First-principles data

At the r2SCAN+D3(BJ) level, triclinic In2AuSb2 (space group P-1) (+1.5% biaxial strain in the (001) plane) shows a theoretical E_gap of 0.00 eV.
At the LDA level, tetragonal TiMgO3 (space group P4mm) (at 15 GPa) shows a theoretical E_gap of 2.52 eV. Experiment gives TiMgO3 (geikielite, R-3) at ambient pressure a band gap of 3.7 eV.
According to PBE, cubic IrSrBa2O6 (space group Fm-3m) (-3% uniaxial strain along [001]) (remark: not the ground state) has a theoretical E_gap of 0.00 eV.
At the PBE0@PBE level, tetragonal ordered Ge0.5Si0.5O2 (space group I-4) (-1% uniaxial strain along [100]) shows a theoretical E_gap of 7.31 eV.
According to GW (G₀W₀@PBE), InGa2AlAs4 (space group Pm) has a theoretical E_gap of 1.26 eV.
According to PBE, tetragonal ordered Hf0.5Zr0.5SiO4 (space group I-4m2) has a theoretical E_gap of 4.83 eV.
According to HSE06, monoclinic ordered Sn0.5Ge1.5SiN4 (space group Pm) (+4.5% shear strain between [010] and [001]) has a theoretical E_gap of 3.40 eV.
According to r2SCAN, ScTiCu2 (space group P4/mmm) (-3.6% biaxial strain in the (001) plane, other dimensions held) has a theoretical E_gap of 0.00 eV.
According to rev-vdW-DF2, trigonal FeI2 (space group P-3m1) (-1% uniaxial strain along [11-20]) has a theoretical E_gap of 0.00 eV.
According to PBEsol, trigonal Mg2GeO4 (space group P-3m1) has a theoretical E_gap of 3.44 eV. As measured, Mg2GeO4 (spinel, Fd-3m) has an optical gap of 5.1 eV (film, spectroscopic ellipsometry).
At the r2SCAN level, Cd6SeSTe4 (space group P3) shows a theoretical E_gap of 0.86 eV.
According to rev-vdW-DF2, monoclinic Ru2Cu3AgS6 (space group C2/m) has a theoretical E_gap of 0.00 eV.
According to HSE06@PBE, calcite-type InBO3 (-1.5% biaxial strain in the (0001) plane, other dimensions held) has a theoretical E_gap of 4.96 eV. Experimentally, unstrained InBO3 (calcite type, R-3c) has a band gap of 5.3 eV (powder).
According to PBE, hexagonal V3Ga3N8 (space group P-6) (-1% biaxial strain in the (0001) plane) (remark: doubtful: the gap is so narrow that the bands may be crossed or inverted) has a theoretical E_gap of 0.12 eV.
According to PBE0@PBE, trigonal ordered In0.5Al0.5P0.5As0.5 (space group P3m1) (-0.5% biaxial strain in the (0001) plane) has a theoretical E_gap of 2.64 eV.
At the HSE06@PBE level, CuPt-ordered InGaP2 (space group R3m) (+1.5% biaxial strain in the (0001) plane) shows a theoretical E_gap of 1.09 eV. When unstrained Ga0.5In0.5P (CuPt-ordered, R3m) is measured, the band gap is 1.85 eV (298 K, ordered alloy, smallest gap observed).
At the optB88-vdW level, rhombohedral ordered Mg0.8Cd0.2Se (space group R3m) shows a theoretical E_gap of 1.57 eV.
At the GW (G₀W₀@PBE) level, trigonal ordered Mg0.5Cd0.5S0.5Se0.5 (space group P3m1) (-2.4% biaxial strain in the (10-10) plane, other dimensions held) shows a theoretical E_gap of 2.45 eV.
According to PBEsol, orthorhombic Ga9Pt2Y3 (space group Immm) has a theoretical E_gap of 0.00 eV.
According to LDA (VWN), LaAlGa2O6 (space group R3) has a theoretical E_gap of 2.98 eV.
According to rSCAN, tetragonal TaLuO4 (space group P-4m2) has a theoretical E_gap of 2.48 eV.
At the HSE06 level, NaCuS (space group P4/nmm) shows a theoretical E_gap of 1.66 eV.
According to B3LYP, monoclinic ordered Si0.5Ge0.5 (space group P2_1/m) (+2.4% biaxial strain in the (001) plane, other dimensions held) has a theoretical E_gap of 1.47 eV. In the lab, Si0.5Ge0.5 (alloy, amorphous) shows an optical gap of 1.43 eV (film, hydrogenated a-Si,Ge:H, about 50 at.% Ge, magnetron sputtered, Tauc plot).
At the r2SCAN+rVV10 level, TaO2 (space group R-3m) shows a theoretical E_gap of 0.00 eV. In experiments on TaO2 (P42/mnm), the band gap is 0.3 eV (film, spectroscopic ellipsometry).